First-principles data

| Formula | Symmetry | System | Method | Result | lab value |
|---|---|---|---|---|---|
| HfOs2IrB | P4/mmm | - | r²SCAN | density 18.15 g/cm³; energy above competing phases 122 meV/atom; cohesive energy 7.68 eV/atom; states at Fermi level 0.21 per eV per atom | - |
| zinc tellurite | Pnma | - | r²SCAN | computed band gap 3.6 eV | - |
| HBO2 | R3 | - | r²SCAN | energy of formation -2.0 eV per atom | HBO2 (phase not stated): formation enthalpy -804.6 kJ/mol (298 K) |
| KSbS$_2$ | C2/c | start: r²SCAN | GW (G0W0@r2SCAN) | computed band gap 2.9 eV | band gap 1.67 eV (polycrystal, 300 K, database entry flagged as not calculated) |